Calculated properties

Task: estimate the r2SCAN result for Ba3SrH6Br2 in Cm (remark: doubtful).
Answer: hole mass (harmonic mean over directions) 0.416 m_e

Task: estimate the PBEsol result for CaZrIr₂ in P4/mmm (-4.5% biaxial strain in (001), no Poisson relaxation).
Answer: lowest optical phonon at the zone centre (negative if imaginary) 97.80 cm⁻¹

Q: What does LDA give for rock-salt gallium telluride (uniaxial [111] strain of -2%)?
A: The density of states within about 0.2 eV of the Fermi level is 0.379 states/eV per atom, the mean Fermi velocity is 11.94 10⁵ m/s, the energy relative to the unstrained cell is 1.446 meV/atom and the uniaxial stress, positive in tension is -1.051 GPa.

Task: estimate the PET-OMat-S (machine-learned potential) result for Ge₅Sn in P3m1.
Answer: volume 26 Å³/atom

Task: estimate the rVV10 result for α-tin selenide (shear strain of +4.5% between the [010] and [100] directions).
Answer: energy relative to the unstrained cell 1.463 meV/atom and shear stress 0.366 GPa

Task: estimate the PBEsol+D3 result for Ba₂MgF₆ in I4/mmm.
Answer: elastic constant C33 90.45 GPa, elastic constant C44 41.14 GPa, Poisson's ratio (Hill average) 0.264, longitudinal speed of sound in a polycrystal 4.822 km/s, transverse speed of sound in a polycrystal 2.731 km/s and elastic Debye temperature 370.9 K

Task: estimate the PET-OMAD-S (machine-learned potential) result for Sn₇Se₂Te₅ in C2/m (shear strain of +4.5% between the [100] and [010] directions) (remark: without LO-TO splitting).
Answer: highest zone-center phonon 132 cm-1

Task: estimate the r2SCAN result for VAl in P2₁/m.
Answer: formation energy -0.3 eV/atom

Task: estimate the HSE06 result for germanium phosphide (GeP) in P3̄m1.
Answer: calculated smallest direct gap 1.257 eV
Experimentally, GeP (C2/m) has a band gap of 0.9 eV.

Q: What does LDA give for HfTiIn in P4/nmm?
A: The density of states within about 0.2 eV of the Fermi level is 0.980 states/eV per atom.

Task: estimate the PBEsol+SOC result for iridium monoboride (IrB) in P6̄m2.
Answer: calculated band gap 0.0 eV

Task: estimate the PBEsol result for Fe₄Al₃Ge in P4/mmm.
Answer: lattice constant a 2.846 Å, lattice constant c 11.32 Å, density 6.825 g/cm³ and mean distance to the nearest neighbour 2.446 Å